HSE06 predicts that TaB2 (P63/mmc) has a C$_{33}$ of 699.5 GPa, a C$_{44}$ of 273.9 GPa, a Voigt-Reuss-Hill Poisson ratio ν$_{VRH}$ of 0.169, a polycrystalline longitudinal sound velocity of 7.460 km/s, a v$_{t}$ (polycrystal) of 4.706 km/s and a θ$_{D}$ from the mean sound velocity of 723.4 K. Experimentally, TaB2 (P6/mmm) has a Debye temperature of 452 K (calorimetric, low-temperature heat capacity).

PBEsol predicts that Ga7Sb5As2 (R3m) has a heat of formation of -0.15 eV atom⁻¹.

MACE-MPA-0 (machine-learned potential) predicts that W$_{2}$CrFe (Fm$\bar{3}$m, no. 225) (remark: without LO-TO splitting) has a maximum zone-center phonon frequency (no LO-TO splitting) of 262 cm-1.

AM05 predicts that MgZn$_{3}$TeSe$_{3}$ (Pm, no. 6) has a computed E$_{g}$^dir of 1.185 eV.

PBEsol+SOC gives Fe3Co2Ni (P2/m) a N(E) within ~0.4 eV of E$_{F}$ of 0.993 states/eV per atom, a maximum site-projected spin moment of 2.644 μB and a magnitude of the largest atomic orbital magnetic moment of 0.065 μB.

Stillinger-Weber (force field) gives zinc blende ZnSe (+1.5% [110] uniaxial strain) an E$_{strain}$ of 1.226 meV atom⁻¹ and a uniaxial stress (tension positive) of 1.195 GPa.

rVV10 predicts that HfSn2SSe5 (P3m1) has a C$_{13}$ of 15.68 GPa, a C$_{33}$ of 36.14 GPa, a C$_{44}$ of 9.15 GPa and a Voigt-Reuss-Hill Poisson ratio ν$_{VRH}$ of 0.268.

SevenNet-l3i5 (machine-learned potential) gives tetragonal calcium tungsten oxide (+3% [001] uniaxial strain) a wavenumber of the lowest-lying optical phonon at the Brillouin zone centre (negative if imaginary) of 64.97 cm-1.

MACE-MPA-0 (machine-learned potential) predicts that V6Mo (R-3) (-1.5% biaxial strain in the (0001) plane) has an E$_{strain}$ of 3.384 meV atom⁻¹ and a mean biaxial stress (tension positive) of -2.818 GPa.

PBEsol predicts that Ta2ZrCN2 (P3m1) has a wavenumber of the lowest-lying optical phonon at the Brillouin zone centre (negative if imaginary) of 97.57 cm-1.

r2SCAN predicts that CaMgW$_{2}$O$_{8}$ (I$\bar{4}$, no. 82) has an ε(0) of 19.3.

AM05 predicts that BaCo$_{2}$C$_{2}$ (I4/mmm, no. 139) has a wavenumber of the lowest-lying optical phonon at the Brillouin zone centre (negative if imaginary) of 94.16 cm-1.

mBEEF gives Ta$_{2}$Mo (P4/mmm, no. 123) a V/N of 16.5 Å3/atom.

r2SCAN predicts that LaAuAl (P$\bar{6}$2m, no. 189) (at the lattice parameters of LaNiAl) has a mean nearest-neighbor separation of 2.778 Å and an average Au-site bond length (first coordination sphere) of 2.838 Å.

r2SCAN gives TiSi2-type titanium digermanide an a of 5.045 Å, a length of lattice vector b of 8.626 Å, a lattice constant c of 8.732 Å, a ρ of 6.752 g/cm^3, a mean nearest-neighbor separation of 2.616 Å and a minimum first-shell distance around Ti of 2.616 Å. As measured, it has a = 8.618, b = 5.037, c = 8.796 Å (powder XRD, on the paper's own axes) and a density of 6.69 g/cm³ (TiSi2 type, X-ray).

BEEF-vdW predicts that RuRh$_{3}$ (Cmmm, no. 65) (remark: without LO-TO splitting) has a maximum zone-center phonon frequency (no LO-TO splitting) of 226 cm-1.

HSE06 gives Ga$_{4}$SnSb$_{2}$Se (I$\bar{4}$2m, no. 121) a heat of formation of -0.26 eV atom⁻¹.

PBEsol predicts that L11 CuNi (R$\bar{3}$m, no. 166) has a maximum zone-centre vibrational frequency of the computational cell of 298.6 cm-1.

HSE06 gives In2Ge2ScGaS6 (C2) a computed E$_{g}$^dir of 1.410 eV and a m$_{h}$* (harmonic average over directions) of 0.464 m0.

PBEsol gives cotunnite-type zirconium oxide a computed E$_{g}$^dir of 2.812 eV. In the lab, ZrO2 (monoclinic, P21/c) shows a smallest direct gap of 5.3 eV (electron energy loss spectroscopy).

PBEsol+DMFT gives TaMoB$_{2}$ (Amm2, no. 38) a largest long-lived d-shell local moment in the paramagnetic state of 0.090 μB, a maximum instantaneous local moment of a d shell of 1.705 μB and a quasiparticle mass enhancement factor m*/m$_{b}$ of 1.044.

WC predicts that TiNbVW (F$\bar{4}$3m, no. 216) (+1.5% equibiaxial strain in (001)) has a N(E) within ~0.2 eV of E$_{F}$ of 1.707 states/eV per atom and a ⟨v$_{F}$⟩ of 3.718 10⁵ m/s.

r2SCAN gives Hf3ZrTi2Au3Cu3 (Cmm2) (+2.4% uniaxial strain along [001]) a N(E) within ~0.4 eV of E$_{F}$ of 0.518 states/eV per atom, an E$_{strain}$ of 3.573 meV atom⁻¹ and a uniaxial stress (tension positive) of 2.646 GPa.

SevenNet-0 (machine-learned potential) gives Nb$_{4}$ZnSiC$_{2}$ (P$\bar{6}$m2, no. 187) a Voigt–Reuss–Hill shear modulus of 55.30 GPa, a VRH Young's modulus of 149.0 GPa, a C$_{11}$ of 217.4 GPa, a C$_{12}$ of 115.3 GPa, a C$_{13}$ of 140.8 GPa and a C$_{33}$ of 240.2 GPa.